BiCdO$_6$V (space group P-1, no. 2); GGA-PBEsol; mass per unit volume: 6.505 g/cm3; average nearest-neighbor distance ⟨d$_{NN}$⟩: 1.890 Å; length of lattice vector a: 5.295 Å; lattice constant b: 6.884 Å; cell length c: 7.536 Å; mean distance between the bismuth site and the 6 closest atoms: 2.121 Å
Ba$_4$O$_{12}$SnZr$_3$ (space group P4/mmm, no. 123); PBE0; calculated band gap: 5.13 eV
BiFe$_2$O$_6$Ti (space group R3, no. 146), ε_[11-20] = -2.25%, uniaxial; GGA-PBE (remark: doubtful: the cells may differ in a second way, such as a distortion that only some of them made, so their differences needn't come from the stated change); volume per atom: 11.8 Å3/atom
Ge$_2$SnV (space group P-4m2, no. 115); GGA-PBEsol; total magnetic moment per atom: 0.22 μ_B/atom
rutile SnO2 (space group P42/mnm), -1.5% uniaxial strain along [001]; PBE0@PBE; calculated minimum direct band gap: 3.583 eV [experiment: unstrained SnO2 (P42/mnm): band gap 3.6 eV (bulk)]
Cd$_3$S$_4$Zn (space group Cm, no. 8), +2.4% uniaxial deformation along [100], cell otherwise fixed; GGA-PBEsol; effective mass of electrons: 0.13 m_e
La2PbHfO6 (space group R-3), at 1.5 GPa; GGA-PBEsol; volume per atom: 15.7 Å3/atom
dilithium sulfide (Li$_2$S) (space group Fm-3m, no. 225), P = 4 GPa; GGA-PBEsol; volume per atom: 13.9 Å3/atom [experiment: Li2S (Fm-3m) at ambient pressure: volume 15.62 Å³/atom (diffraction)]
AgAu$_2$Bi (space group P-6m2, no. 187); r²SCAN; D(E) averaged from about 0.2 eV below to about 0.2 eV above E$_F$: 0.399 states/eV per atom; average Fermi velocity: 8.901 10⁵ m/s
Al$_2$AsP (space group P-4m2, no. 115); GGA-PBE; length of lattice vector a: 3.971 Å; cell length c: 5.615 Å; mass per unit volume: 2.998 g/cm3; average nearest-neighbor distance ⟨d$_{NN}$⟩: 2.418 Å
AgSTeY (space group Pmm2, no. 25); PET-OMat-S+D3(BJ) (machine-learned potential); ΔE$_f$: -1.12 eV per atom
CoNi3 (space group R-3m), -1.5% uniaxial strain along [0001]; GGA-PBEsol; mean lateral strain ε$_{lat}$: 0.332 %
In3GaSe3S (space group P3m1); PBE+D3; harmonic average of the effective mass of holes over crystal directions: 0.148 m_e
Ni4ZnO5 (space group Immm), -1.5% biaxial strain in the (001) plane; rigid-ion Morse (force field); strain energy: 5.158 meV atom⁻¹; mean biaxial stress (tension positive): -6.143 GPa
O$_4$SiSn (space group Cmmm, no. 65); GGA-PBE; calculated minimum direct band gap: 1.786 eV
27R-carborundum, (0001) biaxial strain, ε = +2.4%; MACE-MPA-0 (machine-learned potential); strain energy: 21.16 meV atom⁻¹; mean biaxial stress (tension positive): 12.82 GPa